Formula, Space group, Case, Functional, Remark, Result, experiment
MnFe2Pd3, P4/mmm, +1.5% shear strain between [001] and [100], PBE, -, average nearest-neighbour interatomic distance 2.676 angstrom; minimum first-shell distance around Mn 2.709 angstrom; maximum first-shell Mn–neighbour separation r_max 2.775 angstrom, -
CrHfN2, P-3m1, -, PET-OMat-S (machine-learned potential), without LO-TO splitting, highest-frequency Γ mode without LO–TO splitting 516 cm⁻¹, -
zinc-blende LiBr, -, -, PBE0, -, theoretical VBM–CBM gap 6.98 eV, LiBr (Fm-3m): band gap = 7.9 eV
In5P3As2, I-4m2, -, GFN1-xTB (tight binding), -, K0 62 GPa, -
galena (PbS), Fm-3m, (001)-plane biaxial strain: +2.25%, LDA, -, average volume per atom 26.0 A^3/atom, "unstrained PbS (Fm-3m): volume = 25.86 Å³/atom (120 K, diffraction)"
FeSe, P4/nmm, -, rev-vdW-DF2, doubtful, lattice constant a 3.643 angstrom; length of lattice vector c 5.472 angstrom; ρ_calc 6.166 g/cm3; average nearest-neighbour interatomic distance 2.300 angstrom; minimum pair distance r_min around Fe sites 2.300 angstrom, "a = 3.765 Å (bulk), density = 6.7 g/cm³ (300 K)"
Cd2SSe, Cm, +3% [100]/[010] shear strain, LDA, -, direction-averaged hole mass mh (harmonic mean) 0.195 m_0; E_strained − E_unstrained 1.103 meV per atom; shear stress τ 0.454 GPa, -
HfSi2C3, P3m1, -, PBE, -, average volume per atom 12.3 A^3/atom, -